We ran GGA-PBEsol on Sr2ZrSnO6 in Pmm2, orthorhombic (cell parameters taken from Ca2ZrSnO6) and found that its m_e* is 0.34 m0.
When SnGe3SSe3 in Pm, monoclinic is calculated with LDA, the bulk modulus B_0 is 42 GPa.
We ran rev-vdW-DF2 on B2 ScAl in Pm-3m (remark: doubtful) and found that its average electron speed at the Fermi level is 4.515 10⁵ m/s.
When Si3C5 in P-43m, cubic (-2.25% (001) biaxial strain) is calculated with GFN1-xTB (tight binding) (remark: without LO-TO splitting), the highest phonon wavenumber at q = 0 (without LO–TO splitting) is 861 1/cm.
When TaWS2Se2 in P-6m2 is calculated with GGA-PBEsol, the density of states within about 0.2 eV of the Fermi energy is 0.450 states/eV per atom.
We ran GGA-PBEsol on ZrAgGe in I4/mmm, tetragonal (uniaxial strain ε = -0.5% along [110]) and found that its cell length a is 3.866 angstrom, its length of lattice vector c is 14.32 angstrom, its ρ is 8.430 g cm⁻³, its average nearest-neighbor distance ⟨d_NN⟩ is 2.717 angstrom, its minimum first-shell distance around Ge is 2.712 angstrom and its longest Ge–neighbour distance in the first coordination sphere is 2.786 angstrom.
We ran GGA-PBE on Tm3Co3Hg8Ga in P4/mmm, tetragonal and found that its ΔE_f is -0.06 eV/atom.
When a 2D slab of NiSe (nickel selenide) is calculated with LDA, the ΔE_f is 0.00 eV/atom.
When Fe2OF3 in Amm2, orthorhombic is calculated with GGA-PBE (remark: doubtful), the magnetic moment is 1.11 μB per atom.
When AsSbSe2Te in P2/m is calculated with PET-MAD-S 1.6+D3(BJ) (machine-learned potential) (remark: without LO-TO splitting), the highest phonon wavenumber at q = 0 (without LO–TO splitting) is 217 1/cm.
When rock salt zirconium nitride (P = 7.5 GPa) is calculated with AM05, the calculated VBM–CBM gap is 0.00 eV. Experimentally, ZrN (Fm-3m) at ambient pressure has a band gap of 0 eV (a metal, no gap).
When Fe3CoB4 in C222_1, orthorhombic is calculated with PET-OMat-S (machine-learned potential), the bulk modulus B_0 is 255 GPa.